Th₃Si₂ in P4/mbm was studied in GGA-PBE, where its average volume per atom equals 25.6 Å^3/atom. Measurements on Th3Si2 (P4/mbm) find a volume of 25.50 Å³/atom (diffraction).

Within r²SCAN, CsScO₂ in R3̄m is found to have a self-trapped hole (STH) binding energy of 0.37 eV and a self-trapped hole level depth of 1.32 eV.

a (112̄0)-oriented PbCd₂F₆ surface in P3̄1m was studied in r2SCAN+rVV10, where its χ (semilocal DFT) equals 3.23 eV and its semilocal ionization energy equals 7.04 eV.

Lu₄YON₄ in I4/m was studied in GGA-PBE, where its net spin moment equals 0.00 μ_B/atom.